PrPdCd (P-62m): calculated and measured properties

### Volume
| source | value | notes |
|---|---|---|
| r²SCAN | 23.27 Å³/atom | calculated |
| experiment | 22.76 Å³/atom | diffraction |